First-principles data

1. Hg4S3Se (P3m1): DFT (PBE) formation energy -0.20 eV per atom
2. Zn2SSe (P3m1), pressurized to 3 GPa: DFT (LDA) volume 19.4 Å³ per atom
3. PbO, sheet: DFT (r2SCAN) (remark: doubtful: two programs disagree under PBEsol) hole mass (harmonic mean over directions) 0.657 m_e
4. SnPbSi6 (R3m), -1.5% biaxial strain in the (0001) plane, other dimensions held: PET-MAD-S 1.6 (machine-learned potential) energy relative to the unstrained cell 6.041 meV/atom, mean in-plane stress, positive in tension -2.758 GPa
5. Na2HgI4 (I-4), on the lattice of Ag2HgI4: DFT (r2SCAN) mean distance to the nearest neighbour 2.851 Å, mean distance from the Na site to its 4 nearest neighbours 2.959 Å
6. CdCl2 (R-3m): GW (G0W0 from PBE) computed band gap 5.38 eV; vs experiment: band gap = 6.4 eV (single crystal, near-normal-incidence reflectance)
7. Ti3NbO8 (C2/m), under uniaxial strain of +2.4% in the [100] direction: revTPSS largest spin moment on one atom 0.199 μB
8. AlSb (F-43m): DFT (PBEsol) mean electronic relative permittivity 11.94, long-wavelength refractive index (mean over directions) 3.455, birefringence (extraordinary less ordinary index) 0.000; vs experiment: electronic permittivity = 10.24 (zincblende, from refractive index), refractive index = 3.2 (cubic, at 5000 nm)
9. WMoS4, sheet, +2% biaxial strain in its plane: DFT (PBEsol) electron affinity 4.36 eV
10. W3MoO12 (P4mm): DFT (r2SCAN) (remark: doubtful) hole mass (harmonic mean over directions) 1.559 m_e
11. Sn4S3Se5 (Cm): DFT (LDA) (remark: doubtful) hole mass (harmonic mean over directions) 0.688 m_e
12. Sn2CuAu (P-3m1), under uniaxial strain of -3% in the [0001] direction: DFT (PBEsol) mean transverse strain 0.871 %